{"compound": "trigonal GaAlS3", "space_group": "P-3m1", "method": "HSE06", "theoretical band gap Eg [eV]": 2.81}
{"compound": "Rb8Ce2GdTaS12", "space_group": "C2", "method": "HSE06", "theoretical band gap Eg [eV]": 2.02}
{"compound": "In3N2", "space_group": "P3m1", "method": "r2SCAN+rVV10", "theoretical band gap Eg [eV]": 0.00}
{"compound": "orthorhombic gallium monoxide", "space_group": "Aea2", "method": "HSE06", "theoretical band gap Eg [eV]": 3.02}
{"compound": "orthorhombic Mg3Ag5", "space_group": "Pmma", "system": "no spin", "method": "r2SCAN", "theoretical band gap Eg [eV]": 0.00}
{"compound": "chalcostibite-type copper antimony diselenide", "method": "HSE06", "theoretical band gap Eg [eV]": 0.88, "observed": "band gap 1.09 eV (approximate value)"}
{"compound": "M'-yttrium tantalate", "method": "HSE06", "theoretical band gap Eg [eV]": 5.76, "observed": "band gap 5.1 eV (powder, absorption edge and luminescence excitation)"}
{"compound": "Ca3Sn2O7", "space_group": "Cmc21", "method": "G0W0 with spin-orbit coupling", "theoretical band gap Eg [eV]": 5.16}
{"compound": "hexagonal MgZn5O6", "space_group": "P6_3cm", "method": "HSE06", "theoretical band gap Eg [eV]": 2.86}
{"compound": "hexagonal PbAs2O6", "space_group": "P6_3/mcm", "method": "r2SCAN", "theoretical band gap Eg [eV]": 3.12}
{"compound": "triclinic PbSc4Hf2O12", "space_group": "P-1", "method": "r2SCAN", "theoretical band gap Eg [eV]": 3.30}
{"compound": "rhombohedral CaTa2N2", "space_group": "R-3m", "method": "r2SCAN", "theoretical band gap Eg [eV]": 0.00}
{"compound": "HfSnO4", "space_group": "Pmmm", "method": "DD-r2SCANH with spin-orbit coupling", "theoretical band gap Eg [eV]": 4.35}
{"compound": "MgCdIn2I6", "space_group": "P21/m", "method": "HSE06", "theoretical band gap Eg [eV]": 2.37}
{"compound": "rhombohedral Hf4Ta3CuC8", "space_group": "R-3m", "system": "no spin", "method": "r2SCAN", "theoretical band gap Eg [eV]": 0.00}
{"compound": "SrAgTeF", "space_group": "P4/nmm", "method": "G0W0 with spin-orbit coupling", "theoretical band gap Eg [eV]": 2.45}